Task: estimate the r²SCAN result for K₃NbO₂SeS in Cmc2₁.
Answer: mean atomic volume 28.2 Å^3/atom

Q: What does PBEsol give for PtPd₂Sn in P4/mmm?
A: The mean atomic volume is 15.8 Å^3/atom.

Q: What does r²SCAN give for HfTi₂N in Cmmm?
A: The mean atomic volume is 14.8 Å^3/atom.

Task: estimate the r²SCAN result for Pb2MnWO6 in P21/c (remark: not the ground state).
Answer: mean atomic volume 13.2 Å^3/atom

In experiments on HgSe (F-43m), the volume is 28.07 Å³/atom (diffraction).
Task: estimate the PET-MAD-S 1.6 (machine-learned potential) result for zinc-blende mercuric selenide.
Answer: mean atomic volume 29.8 Å^3/atom

Q: What does PBEsol give for CoPO in P2₁3?
A: The mean atomic volume is 10.2 Å^3/atom.

Experiment gives unstrained C22F14 (P21/c) a volume of 11.07 Å³/atom (173 K, diffraction).
Task: estimate the rVV10 result for tetradecafluoropentacene in P2₁/c (-2% biaxial strain in the (010) plane).
Answer: mean atomic volume 10.7 Å^3/atom

Q: What does PBEsol give for Zn₆SSeTe₄ in Cm?
A: The mean atomic volume is 26.1 Å^3/atom.

Q: What does HSE06 give for Ca₅Mg₄Al in P4/mmm?
A: The mean atomic volume is 30.4 Å^3/atom.

Task: estimate the MACE-MPA-0+D3(BJ) (machine-learned potential) result for PrSCl in P4/nmm.
Answer: mean atomic volume 22.6 Å^3/atom

Task: estimate the r²SCAN+SOC result for Na₂Li₂CaBi₂ in R3̄m.
Answer: mean atomic volume 26.5 Å^3/atom

Task: estimate the r²SCAN result for Hf₄Zr₂CoBi₂ in Amm2.
Answer: mean atomic volume 21.5 Å^3/atom